## HgSbP [Cm, monoclinic], +0.8% uniaxial strain along [010]
rVV10 results
calculated E_g: 0.00 eV

## ScAg2Al3 [P6/mmm]
HSE06 results
remark: without LO-TO splitting
highest phonon wavenumber at q = 0 (without LO–TO splitting): 461 cm⁻¹

## Li2PdGa [F-43m, cubic]
r²SCAN results
ρ(300 K): 8.9 μΩ·cm

## CdSc2Zn [P4/mmm, tetragonal]
HSE06 results
calculated E_g: 0.00 eV

## Zr3TiSi4 [Pm, monoclinic]
r²SCAN+SOC results
density of states within about 0.2 eV of the Fermi energy: 0.256 states/eV per atom

## ZrS2 [Fd-3m]
HSE06 results
calculated E_g: 1.25 eV
experiment: ZrS2 (P-3m1): band gap = 1.82 eV

## Mg3Y2O6 [R3m]
MACE-MPA-0+D3(BJ) (machine-learned potential) results
C44: 46.50 GPa
Voigt-Reuss-Hill Poisson ratio ν_VRH: 0.311
polycrystalline longitudinal sound velocity: 6.429 km s⁻¹
v_t (polycrystal): 3.370 km s⁻¹
θ_D from the mean sound velocity: 468.0 K

## Rh2O3(II)-type Ga2O3, -2% uniaxial strain along [001]
DD-r²SCANH results
calculated lowest direct bandgap: 5.628 eV
experiment: unstrained Ga2O3 (β, C2/m): smallest direct gap = 4.9 eV (ARPES)

## HfNb3 [Fm-3m, cubic]
GGA-PBEsol results
B_0: 159 GPa

## CrNi5 [Cmmm, orthorhombic]
LDA results
net magnetization: 0.24 μB per atom

## La2CuAuZn4Sn2 [Amm2, orthorhombic]
r²SCAN+D3(BJ) results
ΔH_f: -0.52 eV/atom

## Al6WO12 [R-3]
SCAN+rVV10 results
calculated E_g: 3.50 eV

## YAgHfS4 [Imma, orthorhombic]
r²SCAN results
remark: without LO-TO splitting
highest phonon wavenumber at q = 0 (without LO–TO splitting): 349 cm⁻¹

## RbMgAuSe2 [Cmme]
evGW0@r²SCAN results
calculated lowest direct bandgap: 3.450 eV

## Ti4Pt [R-3m, rhombohedral], on the lattice of V4Pt
PET-OMat-S (machine-learned potential) results
frequency of the lowest Γ-point optical mode (negative values denote imaginary frequencies): 182.8 cm⁻¹

## BaRh2Cd [R-3m, rhombohedral]
GGA-PBEsol results
B_0: 73 GPa

## Al2Si2O7 [C2/m, monoclinic]
r²SCAN+D3(BJ)-ATM results
remark: doubtful
harmonic average of the effective mass of holes over crystal directions: 1.927 m0

## AlB2-type ZrB2 [P6/mmm, hexagonal], -0.8% uniaxial strain along [1-100]
SCAN+rVV10 results
atomic volume: 10.2 Å^3/atom
experiment: unstrained ZrB2 (P6/mmm): volume = 10.18 Å³/atom (diffraction)

## Ga3PSb2 [Pmm2, orthorhombic]
HSE06 results
calculated E_g: 0.61 eV

## KLiS [P4/nmm]
GGA-PBEsol results
theoretical density: 2.057 g/cm3
average distance from each atom to its closest neighbor: 2.727 Å
a-axis lattice constant: 4.271 Å
unit cell dimension c: 6.911 Å
average of the 14 shortest interatomic distances from the K site: 3.384 Å
experiment: a = 4.318, c = 6.962 Å (anti-PbFCl)

## Zr4N4At3Br [Fmm2, orthorhombic]
r²SCAN+D3(BJ) results
frequency of the lowest Γ-point optical mode (negative values denote imaginary frequencies): 31.65 cm⁻¹

## CrFe4 [I4/mmm, tetragonal]
PET-OMat-S (machine-learned potential) results
atomic volume: 11.4 Å^3/atom

## Sn3Ge5 [P-4m2], +1.5% biaxial strain in the (110) plane
r²SCAN results
atomic volume: 27.8 Å^3/atom

## YNi4Ga [Cmmm, orthorhombic]
rSCAN results
remark: doubtful: it includes the strain energy of another functional's geometry
ΔH_f: -0.49 eV/atom

## Cs4ZnAsP [R3m, rhombohedral]
LDA results
harmonic average of the effective mass of holes over crystal directions: 0.914 m0
mixing energy relative to Cs4ZnAs2 and Cs4ZnP2 in the R-3m structure: 0.697 meV atom⁻¹
G_VRH: 6.68 GPa
Hill-averaged Young's modulus: 17.74 GPa
highest phonon frequency at q = 0 for the cell used in the calculation: 404.9 cm⁻¹
Voigt-Reuss-Hill Poisson ratio ν_VRH: 0.328

## MgHg3SSe2Te [Cm, monoclinic], +1.2% biaxial strain in the (100) plane
GGA-PBEsol results
atomic volume: 28.9 Å^3/atom

## PbNbP2O8 [C2/m, monoclinic], on the lattice of BaNbP2O8
PBEsol+DMFT results
largest persistent d-electron local moment in the paramagnet: 0.937 μ_B
largest unscreened (instantaneous) d-shell local moment: 1.494 μ_B

## AuPd2In3 [P4/mmm, tetragonal]
PET-MAD-S 1.6 (machine-learned potential) results
frequency of the lowest Γ-point optical mode (negative values denote imaginary frequencies): 42.17 cm⁻¹

## KNa5O2S [Cm, monoclinic]
GGA-PBEsol results
m_e*: 0.31 m0

## SrHfO3 [Imma]
r²SCAN0 results
calculated lowest direct bandgap: 6.896 eV
experiment: SrHfO3 (Pnma): band gap = 6.1 eV (film, spectroscopic ellipsometry)

## Ca2RuZn6 [P-3m1, trigonal]
SOGGA results
ΔH_f: -0.15 eV/atom

## GaAl4N5 [I4/m, tetragonal]
r²SCAN results
B_0: 272 GPa